At the a photovoltaic cell's simulation (drift-diffusion, with HSE06's gap and AMSET on r2SCAN's bands) level, Rb4PtC2I2 (C2/m) (light: sun, lifetime: 1, gap: HSE06, bands: semilocal) shows a cell efficiency in sunlight of 16.7 %, an open-circuit voltage in sunlight of 0.79 V, a short-circuit current per watt in sunlight of 276 mA/W and a fill factor in sunlight of 77 %.

At the r²SCAN level, Mn2Pt4ZnGa (P4/mmm) shows a magnetic moment of 1.10 μB/atom.

At the r²SCAN level, K2MgH4 (I4/mmm) shows a density of 1.63 g/cm³, an energy above competing phases of -6 meV/atom and a cohesive energy of 2.17 eV/atom.

According to r²SCAN, Ba3In2Sb4 (Pnma) (spin-unpolarized) has a density of 5.52 g/cm³ and a cohesive energy of 3.17 eV/atom.

According to r²SCAN, NbMnB (P-62m) has a shear modulus of 196 GPa and a Young's modulus of 479 GPa.

At the r²SCAN level, Zn2Fe6S11 (C2) shows a largest atomic moment of 3.43 μB, a magnetisation of 0.00 T and a lead of parallel spins over the best other order of -530 meV per magnetic atom.

At the r²SCAN level, LiTa27O27 (P4/mmm) (plane: (0 0 1), along: 1 0 0) shows an ideal shear strength of the (001) planes along a of 30.4 GPa and a shear strain at the peak stress of 30 %.

According to r²SCAN, Tl2InTaS5 (P-1) has a volume of 27.5 Å³/atom.

According to r2SCAN+rVV10, yttrium monocarbide (P21/c) has a magnetic moment of 0.00 μB/atom.

According to r²SCAN, AlB2-type VB2 (P6/mmm) has a volume of 7.8 Å³/atom. When it is measured, the volume is 7.93 Å³/atom (295 K, diffraction).

At the r²SCAN level, YAu3O6 (C2/c) shows a magnetic moment of 0.00 μB/atom.

At the r²SCAN level, SrSnC (Immm) shows a formation energy of -0.52 eV/atom.

At the r2SCAN+rVV10 level, Mg2(CH2O2N)(BO3) (P21) shows a magnetic moment of 0.00 μB/atom.

At the r²SCAN level, beryllium oxide (Pbca) shows a density of 2.92 g/cm³ and a cohesive energy of 6.27 eV/atom. Measurements on BeO (P63mc) find a cohesive energy of 6.12 eV per atom (heats of formation). Measurements on BeO (alpha, hexagonal, P63mc) find a density of 3 g/cm³.

According to r2SCAN+rVV10, CdAl3Sb5 (P-4) has a magnetic moment of 0.00 μB/atom.

At the r²SCAN level, NiSnTe (P213) shows a bulk modulus of 87 GPa.